wolframite-type MgWO4 (P2/c), -1.5% uniaxial strain along [010] by PET-OMAD-S+D3(BJ) (machine-learned potential) -> volume per atom 10.7 Å^3/atom [experiment: unstrained MgWO4 (P2/c): volume 10.98 Å³/atom (diffraction)]
wurtzite cadmium selenide (P6₃mc, hexagonal), uniaxially strained by -1.2% along [1-100] by PBEsol -> volume per atom 28.0 Å^3/atom [experiment: unstrained CdSe (P63mc): volume 28.05 Å³/atom (diffraction)]
monoclinic Au2 Cd1 S3 Si1 Te1 (Cm, monoclinic) by WC -> calculated energy band gap 0.19 eV
rhombohedral Al3 Ga1 In1 Sb5 (R3m, rhombohedral), R3m chemical order, 21% hetero-pairs by r2SCAN -> harmonic average of the effective mass of holes over crystal directions 0.162 m_0, energy relative to the R3m ordering with 14% unlike pairs -0.568 meV atom⁻¹
trirutile-type MgBi₂O₆, (001) biaxial strain, ε = -1% by HSE06 -> calculated energy band gap 1.08 eV [experiment: MgBi2O6 (P42/mnm): optical gap 1.8 eV (at an unstated temperature, on a degenerate n-type polycrystal)]
cubic Ba2 Co1 Se6 Sr1 (Fm-3m, cubic) by PBEsol -> density of electronic states g(E) within roughly 0.2 eV on either side of the Fermi level 1.154 states/eV per atom, spin polarisation of the electronic states near the Fermi level -30.13 %, maximum local spin moment 0.372 μ_B
orthorhombic Ba1 Ca1 Pb1 (Pnma, orthorhombic), (100) biaxial strain, ε = -1.5% by r2SCAN -> volume per atom 38.1 Å^3/atom
TiNb4C4 (I4/m), -1% uniaxial strain along [110] by HSE06 -> calculated energy band gap 0.00 eV
Ta3CoNi2Si3 (P3m1) by MACE-MPA-0 (machine-learned potential) -> elastic stiffness constant C44 71.99 GPa, Hill-averaged Poisson ratio 0.361, vL (polycrystal) 5.258 km/s, transverse elastic wave velocity in the polycrystal 2.449 km/s, Debye temperature derived from elastic moduli 332.0 K
trigonal sodium hexafluoroiridate(IV) (P-31m, trigonal), (0001) biaxial strain, ε = +0.5% by HSE06 -> magnetization M 0.11 μB per atom
rhombohedral Ge3 O6 Sn1 (R3, rhombohedral) by r2SCAN+rVV10 -> Hill-averaged shear modulus GH 26.50 GPa, Young's modulus (Voigt–Reuss–Hill average) 68.25 GPa, elastic stiffness constant C11 207.9 GPa, elastic stiffness constant C12 72.65 GPa, elastic stiffness constant C13 17.44 GPa
tetragonal Mo3 W4 (I4/mmm, tetragonal), uniaxially strained by +2% along [110] by PET-MAD-S 1.6 (machine-learned potential) -> volume per atom 16.0 Å^3/atom
tetragonal Ba2 Ir1 O4 (I4/mmm, tetragonal) by PBEsol -> volume per atom 15.0 Å^3/atom
BaSrMgGa2Sb4 (Cm) by SevenNet-l3i5 (machine-learned potential) (remark: doubtful: it relaxed to a cell whose proportions differ from the given one's by over 8%; without LO-TO splitting) -> highest Γ-point phonon frequency 199 cm⁻¹
monoclinic As1 Cl3 Hg3 (Pm, monoclinic) by HSE06 -> ΔHf -0.52 eV atom⁻¹
In5N3As2 (I4/mmm), at 3 GPa by PET-OMAD-S (machine-learned potential) -> volume per atom 17.0 Å^3/atom
sigma-phase Ta₂Al by r2SCAN -> unit-cell edge length a 9.905 Å, cell parameter along the c axis 5.195 Å, ρ_calc 12.67 g/cm³, mean nearest-neighbor separation 2.655 Å, d_min(Al–first shell) 2.680 Å, maximum first-shell Al–neighbour separation r_max 3.065 Å [experiment: a = 9.828, c = 5.232 Å (Nb2Al type), density 12.774 g/cm³ (X-ray)]
tetragonal Mo1 S4 Sr1 (I4₁/amd, tetragonal), (001) biaxial strain, ε = +4.5% by HSE06 -> calculated energy band gap 2.01 eV
tetragonal Ir1 O10 Si4 (P4/ncc, tetragonal) by DD-r2SCANH -> calculated energy band gap 4.71 eV
tetragonal Al2 Ta2 Ti1 (P4/mbm, tetragonal) by HSE12 (remark: without LO-TO splitting) -> highest Γ-point phonon frequency 487 cm⁻¹
orthorhombic Hf5 Si1 (Cmmm, orthorhombic), external pressure of 5 GPa by r2SCAN -> unit-cell edge length a 4.204 Å, lattice parameter b 13.58 Å, cell parameter along the c axis 4.091 Å, ρ_calc 13.09 g/cm³, mean nearest-neighbor separation 2.934 Å, ⟨d⟩ from the Hf site to its 12 NNs 3.030 Å
TaCo4Ge5 (P4/mmm) by PBEsol -> density of electronic states g(E) within roughly 0.2 eV on either side of the Fermi level 0.744 states/eV per atom, spin polarisation of the electronic states near the Fermi level -40.44 %, maximum local spin moment 0.758 μ_B
BAl3P2As2 (Cmm2) by PBEsol -> B0 91 GPa
GaAl3B2N6 (P3m1) by r2SCAN -> volume per atom 9.1 Å^3/atom